Simulation summary

Task: estimate the rMS-RPBEl result for Cu$_{2}$Pt (space group P-3m1).
Answer: volume per atom 12.9 A^3/atom

Task: estimate the SG4 result for LaAg$_{2}$O$_{4}$ (space group I4$_{1}$/a) (+0.75% biaxial strain in the (001) plane).
Answer: volume per atom 13.6 A^3/atom

Q: What does PET-OMAD-S (machine-learned potential) give for ordered Sn$_{0.5}$Ge$_{0.125}$Si$_{0.375}$ (space group P3m1) (at 1 GPa)?
A: The volume per atom is 26.5 A^3/atom.

Q: What does DFT (r2SCAN) give for Cd5SSeTe3 (space group R3m) (+1.5% biaxial strain in the (0001) plane)?
A: The volume per atom is 32.4 A^3/atom.

Task: estimate the DFT (r2SCAN) result for Sc4IrCu3 (space group P4/mmm).
Answer: volume per atom 16.8 A^3/atom

Task: estimate the DFT-PBEsol result for LaGa$_{2}$ (space group P6/mmm) (-2% uniaxial strain along [1-100]).
Answer: volume per atom 22.8 A^3/atom
In experiments on unstrained LaGa2 (P6/mmm), the volume is 23.79 Å³/atom (diffraction).

Task: estimate the r²SCAN+rVV10 result for ordered Ba$_{0.5}$Ca$_{1.5}$Pd$_{3}$Cu (space group R3m).
Answer: volume per atom 18.7 A^3/atom

Q: What does SevenNet-0 (machine-learned potential) give for SrCa3MgIn3 (space group R3m) (R3m order with 50% unlike pairs)?
A: The volume per atom is 30.4 A^3/atom.

Q: What does MACE-MPA-0 (machine-learned potential) give for BaFe$_{2}$Si (space group P6$_{3}$/mmc)?
A: The volume per atom is 21.5 A^3/atom.

Q: What does N12 give for Cs$_{2}$PoI$_{6}$ (space group Fm-3m)?
A: The volume per atom is 48.7 A^3/atom.
Experiment gives it a volume of 45.52 Å³/atom (diffraction).

Q: What does DFT (LDA) give for L12 TiCo$_{3}$ (space group Pm-3m) (+3% biaxial strain in the (110) plane) (remark: doubtful)?
A: The volume per atom is 11.1 A^3/atom.
As measured, unstrained TiCo3 (Pm-3m) has a volume of 11.38 Å³/atom (diffraction).

Q: What does r²SCAN+D4 give for ordered GaTeCl$_{0.5}$Br$_{0.5}$ (space group P1) (Cm order)?
A: The volume per atom is 32.3 A^3/atom.

Q: What does r²SCAN+rVV10+SOC give for SrLi$_{6}$Zn$_{4}$ (space group P-6m2)?
A: The volume per atom is 19.2 A^3/atom.

Task: estimate the Stillinger-Weber (force field) result for ordered ZnS$_{0.25}$Se$_{0.75}$ (space group Amm2).
Answer: volume per atom 22.1 A^3/atom

Task: estimate the PET-OMat-S (machine-learned potential) result for RuPt$_{6}$Ni (space group P4/mmm).
Answer: volume per atom 14.8 A^3/atom

Task: estimate the PET-MAD-S 1.6+D3(BJ) (machine-learned potential) result for HgB$_{2}$C$_{8}$N$_{8}$ (space group P-3m1).
Answer: volume per atom 16.8 A^3/atom

Q: What does rev-vdW-DF2 give for antimonyl bromide (SbOBr) (space group P4/nmm)?
A: The volume per atom is 20.0 A^3/atom.

Task: estimate the DFT-PBEsol result for Fe$_{2}$PtCu$_{2}$Ni$_{2}$ (space group C2/m).
Answer: volume per atom 11.7 A^3/atom

Task: estimate the DFT-PBEsol result for La$_{4}$BiS$_{7}$ (space group P-4m2) (at 2 GPa).
Answer: volume per atom 22.5 A^3/atom

Task: estimate the PET-OMAD-S (machine-learned potential) result for Pd10CdGaAs2 (space group Pmmm) (-0.5% biaxial strain in the (100) plane).
Answer: volume per atom 15.4 A^3/atom

Task: estimate the PET-MAD-S 1.6 (machine-learned potential) result for Hf4ZrTiN4O6 (space group Cm) (at 4 GPa).
Answer: volume per atom 13.4 A^3/atom

Task: estimate the PET-MAD-S 1.6 (machine-learned potential) result for ordered Ta$_{8}$CuAuAl$_{0.5}$Ga$_{1.5}$ (space group I422) (at 4.5 GPa).
Answer: volume per atom 16.5 A^3/atom

Task: estimate the DFT-PBEsol result for BaAuP (space group I-4m2).
Answer: volume per atom 24.8 A^3/atom

Task: estimate the PET-OMat-S (machine-learned potential) result for Ba$_{4}$Ag$_{8}$SnBiAs$_{6}$ (space group I-42m).
Answer: volume per atom 25.1 A^3/atom